Computed values

PBEsol gives TiFeNiAl [No. 216] (+1.5% biaxial strain in the (001) plane) (remark: without LO-TO splitting) a highest-frequency Γ mode without LO–TO splitting of 358 cm^-1. MACE-MPA-0 (machine-learned potential) gives SrPbS₂O₈ [No. 164] a lowest zone-centre optic mode frequency (negative when imaginary) of -81.69 cm^-1. r2SCAN+D3(BJ) predicts that LiAgSe [No. 194] (remark: doubtful: it includes the strain energy of another functional's geometry) has a ΔH_f of -0.63 eV/atom. r2SCAN gives BeZn₃Se₄ [No. 6] a density of 5.079 g/cc, a nearest-neighbor distance averaged over all atoms of 2.349 angstrom, a unit-cell parameter a of 6.432 angstrom, a b lattice parameter of 3.905 angstrom, a lattice parameter c of 6.784 angstrom and an angle β between the conventional lattice vectors a and c of 90.03 deg. MACE-MPA-0 (machine-learned potential) predicts that Cu2Sb-type MnAlGe [P4/nmm] (+1% biaxial strain in the (110) plane) has a mean atomic volume of 14.9 Å³ per atom. In experiments on unstrained MnAlGe (P4/nmm), the volume is 15.15 Å³/atom (diffraction). HSE06 gives BaPdBiO₆ [No. 149] (on the lattice of BaPdSbO6) a mean density of states in a window of roughly ±0.2 eV centred on E_F of 0.616 states/eV per atom. PBEsol gives Sn₉C [No. 160] a ΔH_f of 0.38 eV/atom. LDA gives Sn₂GeSTe₂ [No. 156] (at 4 GPa) a mean atomic volume of 25.0 Å³ per atom.